| Compound | Space group | Functional | Incompressibility [GPa] | lab value |
|---|---|---|---|---|
| Suzuki-type Li6MgBr8 | Fm-3m | r2SCAN+rVV10 | 27 | - |
| orthorhombic LaPS | Pnma | r2SCAN+rVV10 | 77 | - |
| orthorhombic TiFeSi | Pnma | r2SCAN | 161 | - |
| HfVB4 | P6/mmm | PBEsol | 277 | - |
| hexagonal BaGa12O19 (barium hexagallate) | P63mc | r2SCAN | 187 | - |
| monoclinic KLuGe2O6 | C2/c | r2SCAN | 91 | - |
| triclinic In7NbSe20 | P1 | r2SCAN+rVV10 | 17 | - |
| monoclinic ScHfN2 | C2/m | r2SCAN | 248 | - |
| tetragonal NaLa2Ag3Te8 | P4mm | r2SCAN+rVV10 | 39 | - |
| orthorhombic Y3Ni3Zn | Cmcm | r2SCAN | 90 | - |
| orthorhombic Sr2GaSi | Amm2 | r2SCAN | 40 | - |
| HfMnGe | Pnma | r2SCAN | 129 | - |
| CaMgAu | Pnma | r2SCAN | 54 | - |
| Fe3Co3Si2 | R3m | r2SCAN+rVV10 | 247 | - |
| rhombohedral MgIn2N2 | R-3m | r2SCAN+rVV10 | 118 | - |
| InHf6N3 | P21/m | PBEsol | 166 | - |
| CaY2S4 | Pnma | r2SCAN | 66 | - |
| tetragonal Pt5AgAs | P4/mmm | r2SCAN | 207 | - |
| orthorhombic LaInO3 | Pnma | PBEsol | 154 | - |
| rhombohedral RbTaCl6 | R-3 | r2SCAN+rVV10 | 16 | - |
| CaMn4O8 | P-1 | r2SCAN+U | 96 | - |
| VNi2Ir | P4/mmm | PBEsol | 276 | - |
| monoclinic TiGeTe4 | P2/m | r2SCAN+D4 | 30 | - |
| orthorhombic CsTmCdTe3 | Cmcm | r2SCAN+rVV10 | 23 | - |
| hexagonal tungsten carbide | - | PBEsol | 410 | bulk modulus = 397 GPa (powder, synchrotron XRD in a diamond anvil cell) |
| Ti4MnBi2 | I4/mcm | r2SCAN | 82 | - |
| orthorhombic K2TeSe2 | Cmc21 | r2SCAN+rVV10 | 20 | - |
| monoclinic Ag2Zn3F8 | C2/m | r2SCAN | 65 | - |
| vanadomalayaite (CaVSiO5) | - | r2SCAN+U | 141 | - |
| Pb2Bi2S5 | Pnma | r2SCAN+rVV10 | 39 | - |
| orthorhombic HfTa3B4 | Pmm2 | r2SCAN | 271 | - |
| BiAl2Se4 | P4/nnc | r2SCAN | 23 | - |